When CoSi (P213) is measured, the work function is 4.87 eV (polycrystal).
Q: What does r2SCAN give for the (001) surface plane of FeSi-type cobalt monosilicide (8.9 Å film)?
A: The work function is 4.5 eV.

Task: estimate the PBEsol result for the (110) surface of Li3Cd (space group Fm-3m) (11.6 Å film).
Answer: work function 3.4 eV

Task: estimate the r²SCAN+rVV10 result for a sheet of β-lead monoxide (space group No. 57) (4 layers).
Answer: electron affinity 2.4 eV

Q: What does r²SCAN+D3(BJ) give for BiSb3Se3Te3 (space group No. 1)?
A: The calculated widest gap near the Fermi level is 0.259 eV and the calculated gap between filled and empty levels is 0.259 eV.

Q: What does LDA give for neutral antisite S on the Mo sublattice in ZrMoS4 (space group No. 187) (54-atom cell)?
A: The density of states within about 0.4 eV of the Fermi level is 0.307 states/eV per atom.

Experiment gives GaTe0.5Se0.5 (alloy, monoclinic, C2/m) a band gap of 1.8 eV (nanostructure, photoluminescence).
Q: What does PBE0@PBE give for a sheet of ordered GaTe0.5Se0.5 (space group No. 164) (2 layers)?
A: The calculated band gap is 2.4 eV.

Task: estimate the MACE-MPA-0 (machine-learned potential) result for the (001) surface of fcc Ir (space group Fm-3m) (13.4 Å film).
Answer: surface energy 2.9 J/m2

Task: estimate the MACE-MPA-0 (machine-learned potential) result for the (110) surface plane of Ti2N2O (space group No. 36) (5.2 Å film).
Answer: surface energy 1.1 J/m2